tantalum tin sulfide TaSnS4, nanosheet, -1.5% in-plane uniaxial strain perpendicular to the shortest lattice vector / PBEsol / computed band gap Eg 0.0 eV
GeSiO4 [C2], +2% biaxial strain in the (010) plane / HSE06 / computed band gap Eg 5.6 eV
TiSi2O6 [C222], uniaxial strain ε = -2.4% along [010] / PBE / computed band gap Eg 4.1 eV
4H-ZnS, +3% biaxial strain in (0001), no Poisson relaxation / HSE06@PBE / computed band gap Eg 3.0 eV [experiment: unstrained ZnS (4H, P63mc): band gap 3.85 eV]
lead aluminum zirconium oxide PbAl2ZrO6 [R32] / LDA / computed band gap Eg 2.0 eV
hafnium tin oxide HfSn3O8 [P-42m] / GW (G0W0@PBE) / computed band gap Eg 2.9 eV
ScInSi2O7 [C2], (001) biaxial strain, ε = +1% / LDA / computed band gap Eg 3.4 eV
WMoSe3Te, nanosheet, uniaxial ε = -0.75% along the shortest lattice translation / HSE06@PBE / computed band gap Eg 1.9 eV
AlAsO4 [P3_121], uniaxial strain ε = +0.8% along [0001] / HSE06@PBE / computed band gap Eg 5.7 eV
LaScTiBiO6 [Pm], external pressure of 2 GPa / RPBE / computed band gap Eg 0.0 eV
SiGe [Ama2], +1.5% shear strain between [001] and [010] / PBE0 / computed band gap Eg 1.7 eV [experiment: Si0.5Ge0.5 (alloy, amorphous): optical gap 1.43 eV (film, hydrogenated a-Si,Ge:H, about 50 at.% Ge, magnetron sputtered, Tauc plot)]
ordered WS1.5Se0.5 [P3m1] / rVV10 / computed band gap Eg 0.9 eV
NiB [Cmcm], +1.5% uniaxial strain along [001] / WC / computed band gap Eg 0.0 eV [experiment: unstrained NiB (Cmcm): band gap 0 eV (metallic, no gap)]
zinc oxide ZnO, (0001) biaxial strain, ε = -0.8% / HSE06@PBE / computed band gap Eg 2.6 eV [experiment: unstrained ZnO (wurtzite, P63mc): band gap 3.2 eV]
AuSbO2 [P3m1] / HSE06@PBE / computed band gap Eg 2.3 eV
molybdenum nitride MoN2 [P6_3/mmc] / HSE06@PBE / computed band gap Eg 1.8 eV
hafnium vanadium nitride HfV3N4 [R-3m] / PW91 / computed band gap Eg 0.0 eV
LiF2H [R-3m], +2% biaxial strain in (0001), no Poisson relaxation / PBE0@PBE / computed band gap Eg 10.9 eV
LiGaO2 [Pna21], -1.5% uniaxial strain along [010], other dimensions held / HSE06@PBE / computed band gap Eg 5.1 eV [experiment: unstrained LiGaO2 (Pna21): band gap 5.6 eV (powder, optical band gap)]
Sc2SeTe2, sheet / r²SCAN / computed band gap Eg 0.8 eV
Zn3SSe2 [P3m1] / HSE06@PBE / computed band gap Eg 2.5 eV
palladium selenide Pd4Se [P-42_1c], +1% biaxial strain in (001), no Poisson relaxation / PBE / computed band gap Eg 0.0 eV [experiment: unstrained Pd4Se (P-421c): band gap 0 eV (a metal, no gap)]
GeSi3O8 [Pmmm], -1.5% uniaxial strain along [001] / GW (G0W0@PBEsol) / computed band gap Eg 6.8 eV
In2GeSiO7 [C2/m], ordered, space group C2/m, 100% unlike pairs / revPBE / computed band gap Eg 1.9 eV
rutile GeO2 [P4_2/mnm], (001) biaxial strain, ε = +2% / GW (G0W0@PBE) / computed band gap Eg 2.6 eV [experiment: unstrained GeO2 (rutile, P42/mnm): band gap 4.68 eV]
indium bromide InBr3, nanosheet / HSE06@PBE / computed band gap Eg 4.2 eV
W3MoSe6Te2 [P3m1], (0001) biaxial strain, ε = -0.75% / HSE06@PBE / computed band gap Eg 1.0 eV
Cd2Hg2S2TeSe [Pm], +2.4% [001] uniaxial strain, lateral dimensions fixed / HSE06 (remark: doubtful: the step to a band edge, which was taken from another method's bands, may not hold here) / computed band gap Eg 0.0 eV
cadmium tin oxide CdSn3O4 [Pmm2], external pressure of 6 GPa / r²SCAN+D3(BJ) / computed band gap Eg 0.0 eV
trigonal Te [P3_121], uniaxial strain ε = -1% along [1-100] / LDA / computed band gap Eg 0.0 eV [experiment: unstrained Te (P3121): band gap 0.33 eV (298 K)]
AsSbSTe2 [Cm] / PBEsol / computed band gap Eg 0.2 eV
spinel Zr3N4 / HSE06 / computed band gap Eg 1.6 eV [experiment: Zr3N4 (phase not stated): band gap 2.2 eV (approximate value)]